Task: estimate the rev-vdW-DF2 result for A7 P.
Answer: mean atomic volume 16.1 Å³ per atom
In experiments on P (Cmce), the volume is 19.03 Å³/atom (293 K, diffraction).

Q: What does PBEsol give for Al1 Co5 (P-62m) ((0001) in-plane biaxial strain of +1%)?
A: The strain energy per atom is 2.711 meV atom⁻¹ and the average in-plane normal stress (+ tensile, − compressive) is 4.192 GPa.

Task: estimate the PET-OMat-S (machine-learned potential) result for Er1 Mg1 Ni4 (F-43m).
Answer: bulk modulus B_0 129 GPa

Task: estimate the MACE-MPA-0 (machine-learned potential) result for Al10 Cu1 Ir1 (Pmmm) (strained +6.75% in shear between [010] and [001]).
Answer: strain energy per atom 5.746 meV atom⁻¹ and shear component of the stress tensor 1.760 GPa

Task: estimate the BEEF-vdW result for rhombohedral B13C2.
Answer: mean atomic volume 7.5 Å³ per atom

Task: estimate the optB88-vdW result for Co1 Cu1 (P3m1).
Answer: net magnetic moment μ 0.76 μB/atom

Task: estimate the r2SCAN result for C3 In6 N2 (R-3m).
Answer: mean atomic volume 16.6 Å³ per atom

Task: estimate the LDA result for Bi2 Hf3 Ru1 Zr3 (P-62m).
Answer: mean atomic volume 21.2 Å³ per atom

Q: What does PBEsol give for Pb2 S1 Sn1 Te2 (C2/c) (remark: doubtful: it relaxed to a cell whose proportions differ from the given one's by over 8%)?
A: The E_f is -0.37 eV per atom.

Task: estimate the PBEsol result for Pd1 Pt5 Ti4 (P4/mmm).
Answer: E_f -0.80 eV per atom

Q: What does SevenNet-0 (machine-learned potential) give for Al1 In1 Te2 (R-3m)?
A: The VRH shear modulus G is 17.21 GPa, the VRH Young's modulus is 43.83 GPa, the stiffness matrix element C11 is 58.00 GPa, the stiffness matrix element C12 is 15.80 GPa, the stiffness matrix element C13 is 23.58 GPa and the stiffness matrix element C33 is 47.89 GPa.

Q: What does PBEsol give for Fe2 Ir3 (C2/m) (120° spin-spiral state)?
A: The net magnetic moment μ is 0.00 μB/atom.

Q: What does MACE-MPA-0 (machine-learned potential) give for Ru4 Ti3 V1 (P4/mmm)?
A: The lowest Γ-point phonon frequency excluding acoustic modes (imaginary reported as negative) is 83.95 cm-1.

Task: estimate the SevenNet-l3i5 (machine-learned potential) result for Fe1 Ga3 Ge2 Sc3 (P-62m).
Answer: VRH shear modulus G 34.74 GPa, VRH Young's modulus 93.24 GPa, stiffness matrix element C11 127.8 GPa, stiffness matrix element C12 73.41 GPa, stiffness matrix element C13 81.32 GPa and stiffness matrix element C33 167.3 GPa

Q: What does MACE-MPA-0 (machine-learned potential) give for Pt7Co (I4/mmm) (remark: not the ground state)?
A: The VRH shear modulus G is 73.39 GPa, the VRH Young's modulus is 200.7 GPa, the highest zone-center phonon frequency of the computed cell is 196.1 cm-1, the Poisson's ratio from the Hill-averaged bulk and shear moduli is 0.367, the polycrystalline longitudinal elastic wave velocity v_l is 4.243 km/s and the transverse wave speed c_T in a polycrystalline solid is 1.945 km/s.

Task: estimate the evGW@r2SCAN result for tetragonal KNbO3 (strained +5.4% in shear between [110] and [001]).
Answer: calculated bandgap 4.14 eV

Q: What does TM give for In1 Ni1 Sr1 (Pnma)?
A: The density of states within about 0.4 eV of the Fermi energy is 0.669 states/eV per atom.

Task: estimate the HSE06 result for Cu2 Sc1 Zn1 (P4/mmm).
Answer: bulk modulus B_0 95 GPa

Q: What does PBEsol give for Cu3 La3 Sb4 (I-43d) (2 GPa)?
A: The photon energy at which the absorption coefficient reaches 10 μm⁻¹ is 1.108 eV, the reflectance at 589 nm is 54.49 %, the n at 589 nm is 4.589, the imaginary refractive index (589 nm) is 3.016, the n at 193 nm is 1.236 and the imaginary refractive index (193 nm) is 2.213.

Q: What does LDA give for B-type Y2O3 (20 GPa) (remark: doubtful)?
A: The effective mass of electrons is 1.36 m_0.

Q: What does PBEsol give for O7 P2 Zn2 (P21/c)?
A: The average high-frequency dielectric constant is 3.221 and the direction-averaged n(0) is 1.795.

Q: What does r2SCAN give for Mn2 Ni3 (R-3m) ((10-10) in-plane biaxial strain of -3.6%) (remark: doubtful)?
A: The density of states within about 0.2 eV of the Fermi energy is 1.201 states/eV per atom and the maximum local spin moment is 1.673 μ_B.

Q: What does PBEsol give for RaNiCl6 (R-3m)?
A: The calculated bandgap is 0.00 eV.

Task: estimate the r2SCAN result for Co1 Fe1 In1 (I4mm).
Answer: bulk modulus B_0 125 GPa